Simulation summary

* Fe2PtNi in No. 10: optB88-vdW volume 12.7 Å³/atom
* ordered Cd0.75Zn0.25Te in No. 156: Stillinger-Weber (force field) volume 32.4 Å³/atom
* ordered In0.75Ga0.25As0.5Sb0.5 in No. 160, -0.5% uniaxial strain along [11-20]: PBE volume 31.4 Å³/atom
* Al2SbF in No. 187: LDA volume 18.8 Å³/atom
* Ca6As2Cl3Br3 in P-4m2: PET-OMAD-S (machine-learned potential) volume 27.5 Å³/atom
* Pt2PdSi in No. 26: PBEsol volume 14.9 Å³/atom
* Pb2SnNbO6 in No. 123: LDA volume 13.2 Å³/atom
* ordered InP0.5As0.5 in No. 156, +1% biaxial strain in the (0001) plane: LDA volume 26.5 Å³/atom
* ZrTiS4 in I-4m2, +2% biaxial strain in the (110) plane: PBEsol volume 21.6 Å³/atom
* Ba2LaNbO6 in No. 12, +1% biaxial strain in the (100) plane: PBE volume 16.7 Å³/atom [experiment: unstrained Ba2LaNbO6 (C2/m): volume 15.61 Å³/atom (300 K, diffraction)]
* AgFeF4 in No. 65, -0.5% uniaxial strain along [100]: PBEsol volume 14.1 Å³/atom
* BiAlS3 in No. 161: MACE-MPA-0 (machine-learned potential) volume 21.9 Å³/atom
* LuCr6Si6 in No. 191: PBE volume 13.2 Å³/atom
* HgCdZnTe3 in No. 156: PBE+D3(BJ) volume 33.0 Å³/atom
* ordered ZrGe0.5Si0.5O4 in No. 82, -2.4% uniaxial strain along [110]: PBE volume 10.3 Å³/atom
* IrSe2 (iridium diselenide) in No. 164, -1.2% biaxial strain in the (0001) plane: LDA volume 18.6 Å³/atom [experiment: unstrained IrSe2 (Pnma): volume 19.35 Å³/atom (diffraction)]